Bi2LaLi(100) slab (space group P4/nmm), 9.1 Å thin film | GGA-PBE (remark: doubtful: it includes the strain energy of another functional's geometry) | γ_surf 0.83 J/m^2
Al4W (space group I4/m), vanadium incorporated on the tungsten sublattice, 1-in-5 replacement | GGA-PBE | DOS within ~0.4 eV of EF 0.496 states/eV per atom
4H-SiC | SevenNet-0+D3(BJ) (machine-learned potential) | volume 10.3 A^3/atom; vs experiment: SiC (R3m): volume = 10.35 Å³/atom (diffraction)
Li, (110)-oriented film, slab thickness of about 11 Å | GGA-PBE | DOS within ~0.2 eV of EF 0.524 states/eV per atom
P2-NaCoO2 (space group P63/mmc) | TPSS | calculated widest band gap in the vicinity of the Fermi level 1.194 eV | calculated highest occupied to lowest unoccupied eigenvalue gap 1.194 eV
W2S3Te (space group P-3m1), In substituting for W (next to 6 S), 25% In | HSE06 (remark: doubtful) | total magnetization of the cell 0.082 Bohr magnetons | highest spin magnetic moment among all atomic sites 0.020 Bohr magnetons
Hg2CoHf3Y3 (space group Amm2), neutral yttrium antisite on the mercury site, 27-atom supercell, referenced to the pure elements | PET-OMat-S (machine-learned potential) | defect formation energy 1.29 eV
CdI2-type FeI2, copper incorporated on the iron sublattice, 1-in-8 replacement | PET-OMat-S (machine-learned potential) (remark: doubtful: it includes the strain energy of another functional's geometry) | energy of substitution -0.20 eV
TiWHf2C4(010) slab (space group C2/m), 7.9 Å thin film | r²SCAN | work function Φ 3.58 eV
alpha-PtTi(100) slab, 11.6 Å thin film | WC | DOS within ~0.2 eV of EF 1.158 states/eV per atom
InScN2(001) slab (space group I4_1/amd), 9.1 Å thin film | WC (remark: doubtful: it includes the strain energy of another functional's geometry) | γ_surf 1.08 J/m^2
Ti2PbBaO6 (space group I4mm) | MACE-MPA-0 (machine-learned potential) | BaTiO3–PbTiO3 mixing energy (P4mm endmembers as reference) 1.185 meV atom⁻¹